1. copper rhodium germanide Cu3Rh4Ge2 (space group P-3m1, trigonal): DFT (PBEsol) formation enthalpy -0.29 eV per atom
2. barium cadmium bismuth fluoride BaCdBiF (space group P4/nmm, tetragonal): WC formation enthalpy -1.74 eV per atom
3. Bi3 O2 S3 (space group I4/mmm, tetragonal), -1.5% uniaxial strain parallel to [100]: r2SCAN+D3(BJ)-ATM calculated lowest direct band-gap energy E_dir 0.458 eV
4. lead tin sulfide Pb4SnS5 (space group R-3m, rhombohedral), lattice parameters set to Pb4SnSe5 values: hybrid DFT (HSE06) calculated bandgap 0.98 eV [experiment: unstrained Pb0.8Sn0.2S (alloy, Pnma): band gap 1.22 eV (295 K, diffuse reflectance)]
5. B7 N1 P6 (space group I-4m2, tetragonal): PET-OMAD-S (machine-learned potential) V/N 10.7 Å³/atom
6. Pt1 S4 Se2 Sn3 Te2 (space group P1, triclinic): rVV10 calculated bandgap 0.40 eV
7. rubidium silver bromide RbAgBr2 (space group R-3m, rhombohedral), lattice parameters set to RbKBr2 values: DFT-LDA (remark: without LO-TO splitting) highest optical phonon frequency at Γ 94 1/cm
8. wurtzite CdSe (space group P63mc), -1.5% uniaxial strain along [11-20]: WC V/N 28.6 Å³/atom [experiment: unstrained CdSe (P63mc): volume 28.05 Å³/atom (diffraction)]